Simulation summary

compound  space group  case  functional  remark  result  experiment
cubic hafnium(IV) oxide  -  -  PBE  -  volume 11 A^3/atom  volume 11.15 Å³/atom (diffraction)
PtCsRbI6  #216  -  PET-OMat-S (machine-learned potential)  -  softest optical mode frequency at q = 0 (negative if unstable) 11.22 cm⁻¹  -
SnHfO4  #115  -  PBE  -  computed bandgap energy 2.0 eV  -
Hg6Sb3As  R-3m  -  SevenNet-l3i5 (machine-learned potential)  -  softest optical mode frequency at q = 0 (negative if unstable) -40.10 cm⁻¹  -
InKS2  #166  biaxially strained by +0.75% in the (0001) plane  TASK  -  directional harmonic mean hole mass ⟨1/m_h*⟩⁻¹ 0.762 m0  -
Hg2ZnTe3  C2  -2% biaxial strain in the (100) plane  PBEsol  -  energy relative to the unstrained structure 4.227 meV/atom; average of the two in-plane principal stresses (tension taken as positive) -1.251 GPa  -
YH2F  P4/mmm  at 1.5 GPa  vdW-DF-C09  -  volume 19 A^3/atom  -
SnTiBa2O6  #38  +1.6% [100] uniaxial strain  PBEsol  -  volume 14 A^3/atom  -
BiKO2  #166  -  BLYP  -  electron effective mass m* 0.37 m0  -
ordered CoGa0.5Al0.5  #123  biaxially strained by +1% in the (110) plane  PBE  -  softest optical mode frequency at q = 0 (negative if unstable) 171.5 cm⁻¹  -
ordered Cd0.5Hg0.5S  #156  biaxially strained by +1.6% in the (10-10) plane  PBEsol  doubtful: the gap is so narrow that the bands may be crossed or inverted  computed bandgap energy 0.1 eV  -
Nb2TaC3  #187  -  PBEsol  -  near-Fermi-level density of states (DOS, window half-width ≈ 0.4 eV) 0.423 states/eV per atom  -
magnesium diselenite  #15  -  LDA  doubtful: it includes the strain energy of another functional's geometry  formation energy from the elements -1.6 eV per atom  -
Sn2Cu3Ag3  #25  -  MACE-MPA-0 (machine-learned potential)  -  bulk modulus 78 GPa  -
ScAgF4  #166  constrained to the NaScF4 lattice  LDA  -  directional harmonic mean hole mass ⟨1/m_h*⟩⁻¹ 2.558 m0  -
MnZnHf2O6  R3  -  PBE  -  magnetic moment per atom 0.5 μ_B/atom  -